First-principles data

Within PET-OMat-S (machine-learned potential), Cu8Ag4RhNiCo2 (space group P4mm, #99) is found to have a G_H of 40.08 GPa, a polycrystalline Young's modulus (Hill) of 109.3 GPa, a max. Γ phonon freq. (computed cell) of 228.5 cm-1 and a mixing energy relative to CoNiAg2Cu4 and CoRhAg2Cu4 in the P4/nmm structure of 1.396 meV/atom.
Cs2CdF4 (space group I4/mmm) was studied in SevenNet-l3i5 (machine-learned potential), where its G_H equals 13.65 GPa, its polycrystalline Young's modulus (Hill) equals 35.68 GPa, its stiffness matrix element C11 equals 56.64 GPa, its stiffness matrix element C12 equals 16.26 GPa, its stiffness matrix element C13 equals 19.55 GPa and its stiffness matrix element C33 equals 52.99 GPa.
Zn2Mg3CdSe6 (space group P3m1, #156) was studied in SevenNet-0 (machine-learned potential), where its G_H equals 16.28 GPa, its polycrystalline Young's modulus (Hill) equals 43.81 GPa, its stiffness matrix element C11 equals 69.90 GPa, its stiffness matrix element C12 equals 38.06 GPa, its stiffness matrix element C13 equals 32.33 GPa and its stiffness matrix element C33 equals 81.07 GPa.
Al4AsP3 (space group P-43m, #215) was studied in GFN1-xTB (tight binding), where its G_H equals 35.29 GPa, its polycrystalline Young's modulus (Hill) equals 90.63 GPa, its max. Γ phonon freq. (computed cell) equals 380.5 cm-1, its mixing energy relative to AlP and AlAs in the F-43m structure equals -21.69 meV/atom, its Poisson's ratio (Voigt–Reuss–Hill average) equals 0.284 and its estimated Vickers hardness (empirical correlation) equals 5.329 GPa.
Within SevenNet-l3i5 (machine-learned potential), KRbBr2 (space group P4/mmm, #123) is found to have a G_H of 6.19 GPa, a polycrystalline Young's modulus (Hill) of 16.29 GPa, a stiffness matrix element C11 of 35.54 GPa, a stiffness matrix element C12 of 4.20 GPa, a stiffness matrix element C13 of 4.55 GPa and a stiffness matrix element C33 of 35.89 GPa.
Al3InP4 (space group P-43m) was studied in GFN1-xTB (tight binding), where its G_H equals 31.21 GPa, its polycrystalline Young's modulus (Hill) equals 81.42 GPa, its mixing energy relative to AlP and InP in the F-43m structure equals -133.0 meV/atom, its Poisson's ratio (Voigt–Reuss–Hill average) equals 0.304, its estimated Vickers hardness (empirical correlation) equals 4.712 GPa and its speed of sound (longitudinal, polycrystalline) equals 6.154 km/s.
bct tin (space group I4/mmm, #139) was studied in PET-OMAD-S (machine-learned potential), where its G_H equals 7.95 GPa, its polycrystalline Young's modulus (Hill) equals 22.70 GPa, its stiffness matrix element C11 equals 67.62 GPa, its stiffness matrix element C12 equals 53.24 GPa, its stiffness matrix element C13 equals 49.13 GPa and its stiffness matrix element C33 equals 51.50 GPa. When Sn (I41/amd) is measured, the shear modulus is 18 GPa and the Young's modulus is 49.9 GPa (cast).
cubic perovskite CsHgF3 (space group Pm-3m) was studied in SevenNet-l3i5 (machine-learned potential), where its G_H equals 15.55 GPa, its polycrystalline Young's modulus (Hill) equals 42.12 GPa, its stiffness matrix element C11 equals 75.46 GPa, its stiffness matrix element C12 equals 34.72 GPa and its stiffness matrix element C44 equals 12.96 GPa.
Within DFT (PBEsol), zincblende aluminum arsenide (space group F-43m, #216) is found to have a G_H of 39.49 GPa, a polycrystalline Young's modulus (Hill) of 100.2 GPa, a stiffness matrix element C11 of 108.0 GPa, a stiffness matrix element C12 of 54.63 GPa and a stiffness matrix element C44 of 51.35 GPa. When it is measured, the shear modulus is 44 GPa, the Young's modulus is 116 GPa, the C11 is 119.3 GPa (zinc blende, 300 K), the C12 is 57.2 GPa (zinc blende, 300 K) and the C44 is 57.2 GPa (zinc blende, 300 K).
AlN (space group Fm-3m) was studied in MACE-MPA-0 (machine-learned potential), where its G_H equals 222.4 GPa, its polycrystalline Young's modulus (Hill) equals 514.0 GPa, its stiffness matrix element C11 equals 445.2 GPa, its stiffness matrix element C12 equals 150.5 GPa, its stiffness matrix element C44 equals 293.2 GPa and its Poisson's ratio (Voigt–Reuss–Hill average) equals 0.156. Experimentally, AlN (P63mc) has a shear modulus of 131 GPa, a Young's modulus of 320 GPa (ceramic, hot isostatically pressed) and a Poisson's ratio of 0.25 (ceramic, 298 K).
Within PET-MAD-S 1.6 (machine-learned potential), SnBiSbTe4 (space group C2/m) is found to have a G_H of 12.28 GPa, a polycrystalline Young's modulus (Hill) of 33.41 GPa, a max. Γ phonon freq. (computed cell) of 143.4 cm-1, a Poisson's ratio (Voigt–Reuss–Hill average) of 0.361, a speed of sound (longitudinal, polycrystalline) of 2.830 km/s and an isotropic aggregate V_S of 1.322 km/s.
Within PET-OMat-S (machine-learned potential), Na2Cs2PBr (space group P4mm, #99) is found to have a G_H of 6.28 GPa, a polycrystalline Young's modulus (Hill) of 15.95 GPa, a stiffness matrix element C11 of 27.85 GPa, a stiffness matrix element C12 of 2.39 GPa, a stiffness matrix element C13 of 8.48 GPa and a stiffness matrix element C33 of 13.15 GPa.